Computed values

NiAl2 intermetallic [I4/mmm], +6.75% [001]/[100] shear strain / PBEsol (remark: without LO-TO splitting) / highest phonon wavenumber at q = 0 (without LO–TO splitting): 451 1/cm
cadmium manganese titanium oxide (CdMnTi2O6) [R3], -0.75% biaxial strain parallel to (0001) / PBE / magnetic moment: 0.50 μ_B/atom
CdHgSTe [P4/mmm] / RPBE / volume per atom: 26.2 Å3/atom
MgAlCH [P4/mmm], uniaxially strained by -0.75% along [110] / SevenNet-0 (machine-learned potential) (remark: doubtful: it relaxed to a cell whose proportions differ from the given one's by over 8%) / lowest zone-center optical phonon frequency (negative if imaginary): 181.7 1/cm
iron monoboride (FeB) [Pnma], -1.5% biaxial strain parallel to (001) / PBEsol / volume per atom: 7.6 Å3/atom [measured: unstrained FeB (Pnma): volume 8.23 Å³/atom (300 K, diffraction)]
chromium molybdenum nitride (CrMoN2) [P-3m1], -1% biaxial strain parallel to (10-10) / PBE (remark: doubtful) / DOS within ~0.2 eV of EF: 0.673 states/eV per atom / average band velocity magnitude at EF: 4.331 10⁵ m/s / energy difference ΔE with respect to the unstrained lattice: 4.633 meV atom⁻¹ / direction-averaged in-plane stress σip (positive for tension): -7.936 GPa
Al4PAs2Sb [Pmm2], +1% biaxial strain in the (001) plane / PET-OMat-S (machine-learned potential) / volume per atom: 24.6 Å3/atom
ordered Cd0.5Hg0.5Se [R3m], -2% biaxial strain parallel to (0001) / PBEsol / calculated bandgap: 0.00 eV
Mg2Cd3Hg3O8 [Pm] / PBEsol / average Hg-site bond length (4 nearest neighbors): 2.249 angstrom
Ga3PO7 [R3m] / PBEsol / E_f: -2.10 eV per atom
tin dioxide (SnO2) [P3221] / PBEsol / C11: 13.47 GPa / C12: 12.86 GPa / C13: 7.51 GPa / C33: 41.06 GPa / C44: 1.42 GPa
tin mercury bismuth telluride (SnHgBi4Te8), ultrathin sheet / PBEsol / calculated bandgap: 0.23 eV
ordered CsPbCl1.5Br1.5 [P-4m2] / HSE06@PBE / calculated bandgap: 2.22 eV [measured: CsPbCl1.5Br1.5 (alloy, Pnma): band gap 2.6 eV (diffuse reflectance)]
RuMo2Si6 [P-3m1], at 3 GPa / r2SCAN / DOS within ~0.2 eV of EF: 0.507 states/eV per atom
La2GaAlO6 [P4/mmm], at 7.5 GPa / PBEsol / calculated min. direct gap: 3.562 eV
Zn2SnGeO6 [R3], +1.5% biaxial strain in the (0001) plane, other dimensions held / PBE / effective mass of electrons: 0.17 mₑ
ordered In0.5GaAl0.5O3 [R3], uniaxially strained by -3% along [0001] / MACE-MPA-0 (machine-learned potential) / volume per atom: 10.2 Å3/atom
NbMo [Cmmm] / PBE / volume per atom: 16.9 Å3/atom
yttrium nickel boride (Y5Ni15B4) [P4/mmm] / PBE / volume per atom: 13.0 Å3/atom
HSnPS3, sheet / HSEsol / calculated min. direct gap: 2.958 eV
Li2PbO3 [Cmc21] / MACE-MPA-0 (machine-learned potential) / lowest zone-center optical phonon frequency (negative if imaginary): 75.68 1/cm
manganese cadmium tin oxide (MnCdSn2O6) [R3] / PBEsol / largest atomic spin magnetic moment: 4.488 μB
ordered PdSe0.5Te0.5 [P-6m2], +2% biaxial strain parallel to (0001) / PBE / volume per atom: 20.9 Å3/atom
wurtzite MgO [P63mc], on the lattice of ZnO / PBE+D3 / calculated min. direct gap: 3.540 eV [measured: unstrained MgO (Fm-3m): band gap 8.0 eV (probably optical gap)]
Co3O4 [Fd-3m] / SCAN / largest atomic spin magnetic moment: 2.610 μB [measured: ordered moment 3.26 μB (spinel, powder, for Co, 4.2 K, neutron diffraction)]
ordered Sn0.5Ge0.5S [P4/nmm] / rev-vdW-DF2 / lowest zone-center optical phonon frequency (negative if imaginary): -56.96 1/cm
gallium aluminum phosphide (GaAl2P3) [Imm2] / SevenNet-l3i5+D3(BJ) (machine-learned potential) / volume per atom: 20.2 Å3/atom
Hf6AlBSb [P-6] / PET-OMat-S (machine-learned potential) / G_VRH: 73.91 GPa / Young's modulus (Voigt–Reuss–Hill average): 184.2 GPa / C11: 213.6 GPa / C12: 60.45 GPa / C13: 89.01 GPa / C33: 184.5 GPa
NaBaTiNbO6 [F-43m] / mBJ / calculated bandgap: 2.61 eV
AlBNP [P3m1] / rev-vdW-DF2 / volume per atom: 13.1 Å3/atom
scandium aluminum nitride (Sc6AlN7) [C2/m] / SevenNet-l3i5 (machine-learned potential) / G_VRH: 136.8 GPa / Young's modulus (Voigt–Reuss–Hill average): 335.4 GPa / νH: 0.226 / aggregate compressional wave velocity VP: 9.582 km s⁻¹ / speed of sound (shear waves, polycrystal): 5.704 km s⁻¹ / θD from the mean sound velocity: 841.9 K
cubic perovskite PbSnO3 [Pm-3m] / HSE06 / calculated bandgap: 2.51 eV [measured: PbSnO3 (Fd-3m): band gap 2.8 eV (powder, UV-vis diffuse reflectance)]